First-principles data

| formula | space group | case | theory | remark | result | lab value |
|---|---|---|---|---|---|---|
| Pb2FeTaO6 | Fm-3m | spins alternating (001) planes | GGA-PBEsol | - | total magnetic moment per atom 0.0 μB per atom | - |
| Na2SrSnO4 | #187 | - | GGA-PBE | - | atomic volume 17 Å^3/atom | - |
| orthorhombic KNbO3 | - | - | GGA-PBE | - | atomic volume 13 Å^3/atom | volume 12.94 Å³/atom (diffraction) |
| In2CoSn | #156 | - | SevenNet-l3i5 (machine-learned potential) | - | formation energy 0.2 eV atom⁻¹ | - |
| hexagonal CdS | - | - | r²SCAN | - | m_h* (harmonic average over directions) 0.404 mₑ | hole mass 0.8 m_e (wurtzite) |
| WCrO6 | P21/m | +3% biaxial strain in the (001) plane | rev-vdW-DF2 | - | lattice parameter a 4.013 Å; unit-cell edge length b 3.729 Å; c-axis lattice parameter 13.30 Å; ρ 5.539 g/cc; average nearest-neighbor distance 1.735 Å; minimum distance from O to its nearest neighbors 1.586 Å | - |
| SiC3 | #44 | +1% strain applied along the [100] axis | PBE+D3(BJ) | - | m_h* (harmonic average over directions) 0.538 mₑ | - |
| 1T-WS2 | P-3m1 | - | LDA | - | electronic DOS in a window of about ±0.2 eV centered on the Fermi energy 0.374 states/eV per atom; mean magnitude of the group velocity on the Fermi surface 4.439 10⁵ m/s | - |
| Hf3VO8 | P-4m2 | - | GGA-PBEsol | - | formation energy -3.1 eV atom⁻¹ | - |
| Sc5In2N7 | C2/m | C2/m order with 48% unlike pairs | PET-OMat-S (machine-learned potential) | - | relative energy vs. the C2/m ordering with 38% heteroatomic pairs 5.826 meV atom⁻¹ | - |
| In2AlAs3 | Cc | - | GGA-PBEsol | doubtful: the gap is so narrow that the bands may be crossed or inverted | calculated bandgap energy 0.1 eV | - |
| Li2MgSn | P4/mmm | - | GGA-PBEsol | doubtful | mean magnitude of the group velocity on the Fermi surface 9.737 10⁵ m/s | - |